- Pb2CdSnTe4 in R3m, rhombohedral, +2% uniaxial strain along [0001]: HISS theoretical E_g (direct) 1.323 eV, elastic strain energy 0.884 meV per atom, axial stress under uniaxial loading (tensile positive) 0.437 GPa
- Pt2Cu2Al in I4/mmm, tetragonal, on the lattice of Co2Cu2Al: DFT (LDA) density of states N(E) averaged over approximately E_F ± 0.2 eV 0.234 states/eV per atom
- Li2PtO3 in C2/m, monoclinic, +0.75% uniaxial strain along [100]: DFT-r2SCAN lattice parameter a 5.234 Å, b-axis length 8.961 Å, cell length c 5.072 Å, density 7.649 g/cm^3, mean nearest-neighbour distance 2.055 Å, smallest first-neighbour distance of platinum 2.027 Å; vs experiment: Li2PtO3 (C2/m): a = 5.184 Å (on the paper's own axes)
- Sr2IrGaN in P4/mmm, tetragonal: DFT-PBEsol atomic volume 22 Å3/atom
- HfNbV2C4 in P2/m, monoclinic: DFT-r2SCAN density of states N(E) averaged over approximately E_F ± 0.2 eV 0.448 states/eV per atom
- MgGa2S4 in P-42m, tetragonal: PBEsol+D3 atomic volume 21 Å3/atom; vs experiment: MgGa2S4 (C2/c): volume 20.81 Å³/atom (diffraction)
- CaLuZn4 in F-43m: DFT (LDA) density of states N(E) averaged over approximately E_F ± 0.2 eV 0.405 states/eV per atom
- RbYTe2 in R-3m, rhombohedral: DFT-PBEsol average electron effective mass 0.45 mₑ
- V2PtS4Se2 in C2/m, monoclinic: rVV10 lowest zone-center optical phonon frequency (negative if imaginary) 75.23 cm⁻¹
- CaVO2 in R-3m, rhombohedral: DFT-HSE06 (remark: not the ground state; without LO-TO splitting) top zone-centre optical mode 481 cm⁻¹
- SrMgS2 in P4/mmm: r2SCAN+D4 E_form -1.9 eV/atom
- TaWGeSi3 in P4mm, tetragonal, +1.6% biaxial strain in the (100) plane, other dimensions held: DFT-r2SCAN mean nearest-neighbour distance 2.666 Å, smallest first-neighbour distance of tantalum 2.685 Å, longest Ta–neighbour distance in the first coordination sphere 2.788 Å
- MoPdGa in P-6m2, hexagonal: DFT-HSE06 E_form -0.1 eV/atom
- PbZn3S4 in P-43m: DFT-PBEsol atomic volume 23 Å3/atom
- La3Au3BiSbPH3 in R3, rhombohedral: PBEsol+D3 mixing energy relative to La3Au3Bi2SbH3 and La3Au3SbP2H3 in the R3 structure -2.774 meV per atom
- LaSc2Ga3 in P4/mmm, tetragonal, -0.8% biaxial strain in the (001) plane: rev-vdW-DF2 atomic volume 21 Å3/atom
- ZrTiCu in Imma, orthorhombic: PBEsol+DMFT maximum PM-phase persistent d-shell moment 0.346 μB, instantaneous d-shell moment (maximum over sites) 1.687 μB, quasiparticle mass renormalization 1.160
- La2PdSi in Amm2, orthorhombic: HISS+SOC density of states N(E) averaged over approximately E_F ± 0.2 eV 0.235 states/eV per atom, average v_F 2.728 10⁵ m/s
- MnRh2Ga in Fm-3m, cubic, -0.75% uniaxial strain along [001]: DFT-r2SCAN lowest zone-center optical phonon frequency (negative if imaginary) 188.4 cm⁻¹
- Rb2AuCuSe2 in C2/m, monoclinic, -1% uniaxial strain along [001]: DFT-r2SCAN lattice parameter a 15.33 Å, b-axis length 5.138 Å, cell length c 5.209 Å, density 4.772 g/cm^3, mean nearest-neighbour distance 2.708 Å, smallest first-neighbour distance of rubidium 3.471 Å
- CsRbAu2Cl2F4 in Cm: rev-vdW-DF2 (remark: doubtful) direction-averaged hole mass m_h (harmonic mean) 2.998 mₑ
- Na4Ni3Pd3 in Cm, monoclinic: DFT-PBEsol E_form 0.3 eV/atom
- BaIrTe in P-6m2, hexagonal: N12 density of states N(E) averaged over approximately E_F ± 0.2 eV 0.864 states/eV per atom, free-carrier plasma energy averaged over all directions 3.947 eV, unscreened plasma energy in the basal plane 4.733 eV, c-axis Drude plasma frequency 1.391 eV, ρ × λ (directional average) 16.37 10⁻¹⁶ Ω m², in-plane ρλ product 12.06 10⁻¹⁶ Ω m²
- SrW2Si2C in P4/mmm, tetragonal: LAK E_form -0.1 eV/atom
- K4InI3Br2 in C2/m, monoclinic, +3% uniaxial strain along [010], other dimensions held: DFT-PBEsol elastic strain energy 3.328 meV per atom, axial stress under uniaxial loading (tensile positive) 0.838 GPa
- SrTaNO2 in P4mm, tetragonal, on the lattice of BaTaNO2: DFT-PBEsol (remark: doubtful: two programs disagree under PBEsol) theoretical E_g (direct) 0.978 eV; vs experiment: unstrained SrTaNO2 (perovskite, I4/mcm): optical gap 2.2 eV (diffuse reflectance)
- Sr2WCO6 in P-1, triclinic: DFT-r2SCAN atomic volume 12 Å3/atom
- CsCd4P2As in P4/mmm, tetragonal: DFT-PBEsol (remark: without LO-TO splitting) top zone-centre optical mode 256 cm⁻¹
- Lu2NbVO8 in I-4, tetragonal: PET-OMAD-S (machine-learned potential) (remark: doubtful: the cell and its end members may not have kept one structure) mixing energy relative to LuVO4 and LuNbO4 in the I41/a structure -0.080 meV per atom
- Zr3VC2N2 in R-3m: MS-B86bl (remark: not the ground state; doubtful) theoretical band gap 0.0 eV
- CsKSbH in P3m1, trigonal: B1WC (remark: without LO-TO splitting) top zone-centre optical mode 1679 cm⁻¹
- L10 NbIr, -1.5% uniaxial strain along [100]: DFT-HSE06 lowest zone-center optical phonon frequency (negative if imaginary) 151.9 cm⁻¹